First-principles data

AM05 predicts that trigonal IMgPZn (space group P3m1, #156) has a min. optical phonon freq. at Γ (imag. as negative) of 62.17 cm-1. r2SCAN predicts that rhombohedral cadmium tin oxide (CdSnO3) (space group R32, #155) (-3% biaxial strain in the (0001) plane) has a me* of 0.20 m_e. r2SCAN gives trigonal Al3AsBiSb (space group P3m1, #156) a calculated Eg^dir of 0.283 eV. r²SCAN+rVV10 predicts that orthorhombic O6Pb3Te (space group Cmcm, #63) has a formation energy per atom of -1.12 eV per atom. rev-vdW-DF2 predicts that rhombohedral Al2CTe (space group R3m, #160) (+3% shear strain between [1-100] and [0001]) has an E(ε) − E(0) of 1.214 meV/atom and a τ of 0.641 GPa. TASK gives tetragonal beryllium zinc sulfide (BeZnS2) (space group I-42d, #122) a me* of 0.39 m_e. PBE predicts that orthorhombic indium tantalum oxide (InTaO4) (space group Cmmm, #65) (-1% biaxial strain in the (100) plane) has a calculated Eg^dir of 2.400 eV. LDA gives orthorhombic N2OSi2 (space group Cmc21, #36) (-1% uniaxial strain along [100]) a length of lattice vector a of 8.798 Å, a lattice parameter b of 5.512 Å, a lattice constant c of 4.850 Å, a crystallographic density Dx of 2.829 g/cm³, an average nearest-neighbour interatomic distance of 1.660 Å and a smallest first-neighbour distance of silicon of 1.621 Å. In experiments on N2OSi2 (Cmc21), a = 8.843, b = 5.473, c = 4.835 Å (on the paper's own axes). In experiments on unstrained N2OSi2 (sinoite, Cmc21), the density is 2.84 g/cm³ (calculated density). LDA gives a sheet of MoSnS4 an average nearest-neighbour interatomic distance of 2.413 Å, a geometric thickness (center to center of the outermost atoms) of 2.844 Å, a length of lattice vector a of 3.378 Å, a lattice parameter b of 6.375 Å and a ⟨dNN⟩ (Mo site, 6-fold coordination) of 2.397 Å. PBE+D4 gives orthorhombic Br3ClCs4 (space group Cmmm, #65) (-1.5% biaxial strain in the (001) plane) a calculated band gap of 4.40 eV. PBE predicts that cubic aluminum antimonide (AlSb) (space group Pa-3, #205) has an atomic volume of 27.8 Å^3/atom. Experiment gives AlSb (F-43m) a volume of 28.86 Å³/atom (diffraction). LDA gives WC-type CTa (space group P-6m2, #187) an average DOS within approximately ±0.2 eV of the Fermi level of 0.783 states/eV per atom and a mean Fermi velocity ⟨vF⟩ of 3.864 10⁵ m/s. PBE+U predicts that orthorhombic chromium vanadium oxide (Cr2V2O7) (space group Ima2, #46) has a formation energy per atom of -2.13 eV per atom. PBE predicts that rhombohedral BaO3Ti has a static dielectric constant ε0 of 31.5. Experimentally, BaO3Ti (R3m) has a static permittivity of 500 (trigonal perovskite, 173 to 203 K, approximate, below 100 MHz). PBE+U gives triclinic yttrium cobalt iron oxide (YCoFeO4) (space group P-1, #2) a highest spin magnetic moment among all atomic sites of 4.230 μ_B. LDA gives orthorhombic intermetallic Ag3In3Sn2 (space group Pmm2, #25) (at 1 GPa) an average DOS within approximately ±0.2 eV of the Fermi level of 0.351 states/eV per atom. SevenNet-0 (machine-learned potential) gives rhombohedral yttrium gallium aluminum oxide (YGaAl2O6) (space group R3, #146) a formation energy per atom of -2.80 eV per atom. PET-OMAD-S (machine-learned potential) gives a 2D sheet of platinum selenide (PtSe2) (+1% uniaxial strain in its plane, at right angles to a shortest lattice vector) (remark: without LO-TO splitting) a highest optical phonon frequency at Γ of 236 cm-1. PBE gives tetragonal O2Sc2Se (space group I-4m2, #119) an incompressibility of 115 GPa. PBE gives SiSn (space group P3m1) (+3% biaxial strain in the (0001) plane) a lattice strain Δd/d0 of the (0001) planes of -1.529 %. r2SCAN predicts that rhombohedral SSn2Te3 (space group R-3m, #166) has an average DOS within approximately ±0.4 eV of the Fermi level of 0.405 states/eV per atom. PBEsol gives orthorhombic GeO4Sn (space group Cmmm, #65) (+3% biaxial strain in the (001) plane) an atomic volume of 11.2 Å^3/atom. PBEsol gives HfGeTi2O8 (space group Pmm2) an atomic volume of 11.4 Å^3/atom. PBE gives rhombohedral magnesium tin antimonide (MgSnSb2) (space group R3m, #160) (remark: doubtful) an average DOS within approximately ±0.2 eV of the Fermi level of 0.169 states/eV per atom.